Simulation summary

tetragonal thallium monosulfide (I4/mcm) / optB86b-vdW / calculated band gap: 0.29 eV [experiment: band gap = 0.9 eV]
KTbTe4 (P4/nbm) / DFT (PBE) (remark: 4f levels left out) / calculated band gap: 0.08 eV
triclinic Ag₃Au₅S₄ (P1̄) / HSE06 hybrid DFT / calculated band gap: 1.79 eV
tetragonal BaRh₂Ge₂ (I4/mmm) / r2SCAN+rVV10 / calculated band gap: 0.00 eV
Ba4NI4Cl (I222) / HSE06 hybrid DFT / calculated band gap: 2.72 eV
monoclinic MgV₄O₆ (C2/m) / r2SCAN+rVV10 / calculated band gap: 0.00 eV
TiMo4RuAs4 (P4/m) / r2SCAN meta-GGA / calculated band gap: 0.00 eV
trigonal Sn₃Ge₂Sb₂Te₈ (P3̄m1) / HSE06 hybrid DFT / calculated band gap: 0.49 eV
cubic Cs₂LaInI₆ (Fm3̄m) / HSEsol / calculated band gap: 2.90 eV
orthorhombic Cu₂SiS₃ (Imm2) / HSE06 with spin-orbit coupling / calculated band gap: 1.15 eV [experiment: Cu2SiS3 (Cc): band gap = 2.56 eV (powder)]
trigonal Ti₂SeS₃ (P3m1) / r2SCAN+rVV10 / calculated band gap: 0.00 eV
rhombohedral Ba₃Fe₄MoO₁₂ (R3) / r2SCAN+U / calculated band gap: 3.52 eV